Relaxed structures from a DFT study of InSb (F-43m) with Zn on 1.56% of the In sites (2.3×10²⁰ cm⁻³); periodic array of neutral dopants, at the undoped r2SCAN+rVV10 lattice

They can include metastable forms, forms that only their symmetry keeps from distorting, and reference structures, such as a clean host or a free molecule. Many lattices were held, and may come from another functional.

A doped cell (63 In, 64 Sb and 1 Zn atoms), relaxed in r2SCAN on the undoped crystal's lattice:
128
Lattice="0 13.0415 13.0415 13.0415 0 13.0415 13.0415 13.0415 0" pbc="T T T"
Zn 0 0 0
In 3.219 3.219 0.033
In 6.521 6.521 0.005
In 9.822 9.822 0.033
Sb 1.531 1.531 1.531
Sb 11.51 11.51 1.531
Sb 4.879 4.879 1.622
Sb 8.162 8.162 1.622
In 3.219 0.033 3.219
In 0.033 3.219 3.219
In 13.009 9.822 3.219
In 9.822 13.009 3.219
In 6.514 3.261 3.261
In 3.261 6.514 3.261
In 9.78 6.528 3.261
In 6.528 9.78 3.261
Sb 4.879 1.622 4.879
Sb 1.622 4.879 4.879
Sb 8.152 4.89 4.89
Sb 4.89 8.152 4.89
Sb 11.42 8.162 4.879
Sb 8.162 11.42 4.879
Sb 14.671 11.412 4.874
Sb 11.412 14.671 4.874
In 6.521 0.005 6.521
In 3.261 3.261 6.514
In 9.78 3.261 6.528
In 0.005 6.521 6.521
In 6.521 6.521 6.521
In 13.036 6.521 6.521
In 3.261 9.78 6.528
In 9.78 9.78 6.514
In 16.296 9.787 6.514
In 6.521 13.036 6.521
In 13.041 13.041 6.506
In 9.787 16.296 6.514
Sb 11.413 11.413 8.147
Sb 14.67 14.67 8.147
Sb 8.162 1.622 8.162
Sb 4.89 4.89 8.152
Sb 11.42 4.879 8.162
Sb 1.622 8.162 8.162
Sb 8.152 8.152 8.152
Sb 14.673 8.15 8.15
Sb 4.879 11.42 8.162
Sb 17.933 11.41 8.15
Sb 8.15 14.673 8.15
Sb 11.41 17.933 8.15
In 9.822 0.033 9.822
In 13.009 3.219 9.822
In 6.528 3.261 9.78
In 3.261 6.528 9.78
In 9.78 6.514 9.78
In 16.296 6.514 9.787
In 0.033 9.822 9.822
In 6.514 9.78 9.78
In 13.039 9.78 9.78
In 19.569 9.787 9.787
In 3.219 13.009 9.822
In 9.78 13.039 9.78
In 16.303 13.044 9.78
In 6.514 16.296 9.787
In 13.044 16.303 9.78
In 9.787 19.569 9.787
Sb 8.162 4.879 11.42
Sb 14.671 4.874 11.412
Sb 11.413 8.147 11.413
Sb 4.879 8.162 11.42
Sb 17.933 8.15 11.41
Sb 8.147 11.413 11.413
Sb 14.672 11.411 11.411
Sb 21.209 11.412 11.412
Sb 4.874 14.671 11.412
Sb 11.411 14.672 11.411
Sb 17.936 14.67 11.413
Sb 8.15 17.933 11.41
Sb 14.67 17.936 11.413
Sb 11.412 21.209 11.412
Sb 11.51 1.531 11.51
Sb 1.531 11.51 11.51
In 9.822 3.219 13.009
In 6.521 6.521 13.036
In 13.041 6.506 13.041
In 3.219 9.822 13.009
In 9.78 9.78 13.039
In 16.303 9.78 13.044
In 6.506 13.041 13.041
In 13.041 13.041 13.041
In 19.577 13.041 13.041
In 9.78 16.303 13.044
In 16.303 16.303 13.039
In 13.041 19.577 13.041
Sb 11.412 4.874 14.671
Sb 14.67 8.147 14.67
Sb 8.15 8.15 14.673
Sb 4.874 11.412 14.671
Sb 11.411 11.411 14.672
Sb 17.936 11.413 14.67
Sb 8.147 14.67 14.67
Sb 14.672 14.672 14.672
Sb 21.209 14.671 14.671
Sb 11.413 17.936 14.67
Sb 17.933 17.933 14.673
Sb 14.671 21.209 14.671
In 9.787 6.514 16.296
In 6.514 9.787 16.296
In 13.044 9.78 16.303
In 9.78 13.044 16.303
In 16.303 13.039 16.303
In 13.039 16.303 16.303
In 19.569 16.296 16.296
In 16.296 19.569 16.296
Sb 11.41 8.15 17.933
Sb 8.15 11.41 17.933
Sb 14.67 11.413 17.936
Sb 11.413 14.67 17.936
Sb 17.933 14.673 17.933
Sb 14.673 17.933 17.933
Sb 21.193 17.931 17.931
Sb 17.931 21.193 17.931
In 9.787 9.787 19.569
In 13.041 13.041 19.577
In 16.296 16.296 19.569
In 19.562 19.562 19.562
Sb 11.412 11.412 21.209
Sb 14.671 14.671 21.209
Sb 17.931 17.931 21.193
Sb 21.193 21.193 21.193
